First-principles data

crystal & symmetry & case & expt. & functional & remark & result \\
\hline
rhombohedral ordered In$_{0.25}$Ga$_{0.75}$Sb & #160 & - & - & GGA-PBE & - & volume 32 Å³/atom \\
TiSnS4 & I-4 & - & - & GGA-PBE & - & calculated widest gap near the Fermi level 0.888 eV; calculated gap between filled and empty levels 0.888 eV \\
monoclinic InGa$_{3}$Al$_{2}$N$_{6}$ & #8 & P-on-N substitution (P$_{N}$) (site 1 of 6), on 1 of 12 sublattice sites & - & GGA-PBE & - & substitution energy 1.9 eV \\
ZrMoS4 & P-6m2 & neutral S-on-Mo antisite, 24-atom cell & - & rev-vdW-DF2 & doubtful: the average over energy may be far from the value at the Fermi level itself, and can even change the other way & density of states within about 0.4 eV of the Fermi level 0.362 states/eV per atom \\
NbSe2 & P63/mmc & - & a = 3.442, c = 12.54 Å (diffraction), density 6.3 g/cm³ (2H) & PBE+D3(BJ) & - & lattice constant a 3.419 Å; lattice constant c 12.55 Å; density 6.559 g/cm³; mean distance to the nearest neighbour 2.591 Å; mean spacing of the layers 6.273 Å \\
rhombohedral Sb$_{2}$Se$_{3}$ & #166 & two-dimensional (2D) nanosheet, layer number N = 1 & Sb2Se3 (orthorhombic, Pbnm setting, Pnma): ionisation energy 5.13 eV ((100) face, XPS valence band edge and secondary electron cut-off) & LDA & - & ionization energy 5.4 eV \\
Mg2Cd4SSe5 & P3m1 & - & - & r2SCAN+rVV10 & - & formation energy -1.0 eV/atom \\
tetragonal PbTiO$_{3}$ & #99 & neutral Ti vacancy (V$_{Ti}$), 30-atom host supercell, chemical potentials taken from the elemental phases & - & GGA-PBE & doubtful: it includes the strain energy of another functional's geometry & formation energy 11.7 eV \\
trigonal Ga$_{3}$Sc$_{2}$AlPN$_{5}$ & #143 & - & - & GGA-PBEsol & - & mean electron effective mass 0.44 m_e \\
orthorhombic ZrSnS$_{4}$ & #74 & - & - & PET-MAD-S 1.6 (machine-learned potential) & - & formation energy -1.1 eV/atom \\
rhombohedral MgPbSSe(11$\bar{2}$0) slab & #160 & 6.1 Å thick film & - & HSE & - & electron affinity 3.6 eV \\
MoAlB MAB phase(0 0 1) slab & #63 & 4.6 Å thick film & - & WC & doubtful: it includes the strain energy of another functional's geometry & surface energy 2.9 J/m2 \\